According to SevenNet-0 (machine-learned potential), Ga$_{2}$AlB$_{2}$As$_{5}$ (R3m) (R3m site ordering, fraction of unlike pairs = 10%) has a volume of 19.2 Å³/atom.

According to PET-MAD-S 1.6 (machine-learned potential), CsCd$_{4}$Bi$_{3}$ intermetallic (P4/mmm) (ε_[110] = -1.2%, uniaxial) has a volume of 33.9 Å³/atom.

According to r2SCAN meta-GGA, Mo$_{3}$MnGa$_{2}$C$_{2}$ (molybdenum manganese gallium carbide) (P3m1) has a volume of 12.8 Å³/atom.

According to DFT (PBEsol), La$_{8}$Pd$_{2}$Se$_{2}$S$_{3}$O (C2/m) (1.5 GPa) has a volume of 24.4 Å³/atom.

According to MACE-MPA-0 (machine-learned potential), Ti$_{5}$WRu$_{4}$ intermetallic (P4/mmm) (2 GPa) has a volume of 14.7 Å³/atom.

At the SevenNet-0 (machine-learned potential) level, RuWO$_{4}$ (ruthenium tungsten oxide) (I4$_{1}$md) shows a volume of 11.5 Å³/atom.

According to SevenNet-0 (machine-learned potential), IrCo2PdGa4 (C2/m) (C2/m order) has a volume of 13.5 Å³/atom.

At the SevenNet-l3i5 (machine-learned potential) level, RhNiCu2Al4 (Immm) shows a volume of 13.1 Å³/atom.

According to optB86b-vdW, W2N3 (P63/mmc) (+3.6% uniaxial strain along [0001]) has a volume of 11.7 Å³/atom.

According to rev-vdW-DF2, elemental chlorine (Cmce) (3 GPa) has a volume of 21.8 Å³/atom. Experimentally, Cl (Cmce) at ambient pressure has a volume of 28.86 Å³/atom (113 K, diffraction).

According to SG4, In$_{2}$SnI$_{4}$ (indium tin iodide) (C2/m) has a volume of 43.2 Å³/atom.

At the HSEsol level, TiZn2Al5 (C2/m) (-1% biaxial strain in the (010) plane) shows a volume of 15.5 Å³/atom.